First-principles data

| Compound | Space group | Method | Calculated min. direct gap (incl. SOC) [eV] | experiment |
|---|---|---|---|---|
| CuInHfSe3 | P21/m, No. 11 | r²SCAN | 0.73 | - |
| NaThO(AsO4) | C2/c | r²SCAN | 3.41 | - |
| KTlSiSe3 | C2/m, No. 12 | r2SCAN+rVV10 | 2.30 | - |
| CaCdI4 | C2/m, No. 12 | r2SCAN+rVV10 | 2.49 | - |
| Ac3BiSn4O14 | R-3m, No. 166 | r²SCAN | 3.48 | - |
| C10H18P2Sn | C2/c, No. 15 | r2SCAN+rVV10 | 2.59 | - |
| YAgSnTe3 | Cmcm | r2SCAN+rVV10 | 1.06 | - |
| K5AgI6 | C2/m | r2SCAN+rVV10 | 3.36 | - |
| AgCuRe2O8 | C2/m, No. 12 | r2SCAN+rVV10 | 1.25 | - |
| TlScTe2 | P63/mmc | r2SCAN+rVV10 | 0.66 | - |
| C10H10Br4I2N2O2U | P-1 | r2SCAN+rVV10 | 1.89 | - |
| Ti2Pt2GeSi | Pm | r²SCAN | 0.96 | - |
| NaAuSe2 | P21/c, No. 14 | r²SCAN | 1.21 | - |
| RbKSnO3 | C2/c, No. 15 | r²SCAN | 2.82 | - |
| C12H10Br2HgN2 | P-1, No. 2 | r2SCAN+rVV10 | 2.23 | - |
| SbO2 | Pnna | r²SCAN | 2.63 | SbO2 (Pna21): band gap 3.26 eV (powder, UV-vis absorption at room temperature) |
| CsUO3Br | P21/m, No. 11 | r2SCAN+rVV10 | 1.65 | - |
| KZnAuTe2 | Cmme, No. 67 | r2SCAN+rVV10 | 1.47 | - |
| Li2PbMgO4 | I-4m2, No. 119 | r²SCAN | 2.20 | - |
| Rb5InI6 | C2/m | r2SCAN+rVV10 | 3.60 | - |
| K2NaLiI4 | Imma, No. 74 | r2SCAN+rVV10 | 4.18 | - |
| Rb2HfBr4F2 | C2/m, No. 12 | r2SCAN+rVV10 | 3.70 | - |
| K5Hf2F13 | C2/m, No. 12 | r²SCAN | 7.40 | - |
| Cs3Rb2NpO6 | C2/m | r²SCAN | 1.25 | - |